First-principles data

Cu₃VTe₃Se (No. 160) by HSE => calculated least direct gap 1.47 eV, calculated band gap with spin-orbit coupling 1.04 eV, calculated least direct gap with spin-orbit coupling 1.47 eV
AgAl₂Te₃I (No. 8) by HSE => calculated least direct gap 2.05 eV, calculated band gap with spin-orbit coupling 1.99 eV, calculated least direct gap with spin-orbit coupling 1.99 eV
Ba(ClO3)2 (Fdd2) by HSE => calculated least direct gap 7.24 eV, calculated band gap with spin-orbit coupling 7.12 eV
C₁₃H₈BrI₂NO (No. 2) by HSE => calculated least direct gap 2.79 eV, calculated band gap with spin-orbit coupling 2.73 eV, calculated least direct gap with spin-orbit coupling 2.77 eV
Tl₃NbO₄ (No. 44) by HSE => calculated least direct gap 3.82 eV, calculated band gap with spin-orbit coupling 3.22 eV, calculated least direct gap with spin-orbit coupling 3.69 eV
HfO(SO₄) (hafnyl sulfate) (No. 15) by HSE => calculated least direct gap 6.35 eV, calculated band gap with spin-orbit coupling 6.32 eV, calculated least direct gap with spin-orbit coupling 6.33 eV
C₉H₁₄BrN (No. 4) by HSE => calculated least direct gap 5.22 eV, calculated band gap with spin-orbit coupling 5.10 eV
TiO₂ (titanium(IV) oxide) (No. 60) by r²SCAN => calculated least direct gap 2.53 eV; vs experimental value: TiO2 (anatase, I41/amd): smallest direct gap 3.98 eV (experiment quoted from earlier work)
C₂₈H₂₈N₂Ni₂O₁₄ (No. 2) by r2SCAN+rVV10 => calculated least direct gap 2.43 eV
HgInSeBr (No. 156) by HSE => calculated least direct gap 1.77 eV, calculated band gap with spin-orbit coupling 1.71 eV, calculated least direct gap with spin-orbit coupling 1.74 eV
C15H17NO3 (P21) by HSE => calculated least direct gap 5.31 eV, calculated band gap with spin-orbit coupling 5.31 eV
Ba₂InNpO₆ (No. 225) by HSE => calculated least direct gap 3.12 eV